Benchmark for CeRhAs (Pnma)

Bulk modulus. Calculations give 99.8 GPa with OFR2, Reuss's bound, as under hydrostatic pressure, 122 GPa with MS2, 98 GPa with revPBE, 103 GPa with DFT (PBE), 110 GPa with DFT (LDA), 85.5 GPa with BLYP, 114 GPa with OFR2, 104 GPa with SCAN, Reuss's bound, as under hydrostatic pressure, 88.2 GPa with optB86b-vdW, Reuss's bound, as under hydrostatic pressure, 90.2 GPa with PBE, Reuss's bound, as under hydrostatic pressure, 92.7 GPa with r2SCAN+D3, Reuss's bound, as under hydrostatic pressure, 100 GPa with DFT (PBEsol), 105 GPa with DFT (r2SCAN) and 107 GPa with MS2, Reuss's bound, as under hydrostatic pressure. Experiment gives 70 GPa (250 K, synchrotron powder XRD in a diamond anvil cell to 2.5 GPa).

Volume. Calculations give 20.28 Å³/atom with DFT (PBE), 19.78 Å³/atom with SCAN, 21.32 Å³/atom with hybrid DFT (HSE06), 19.01 Å³/atom with PBE+D3, 21.31 Å³/atom with PBE0, 18.88 Å³/atom with MS2, 19.22 Å³/atom with DFT (PBEsol), 20.57 Å³/atom with r2SCAN, at 300 K with vibrations, 18.83 Å³/atom with DFT (LDA), 21.14 Å³/atom with r2SCANh, 20.19 Å³/atom with DFT (r2SCAN), 19.75 Å³/atom with optB86b-vdW, 20.8 Å³/atom with RPBE and 19 Å³/atom with revTPSS. In the lab it is 19.92 Å³/atom (diffraction).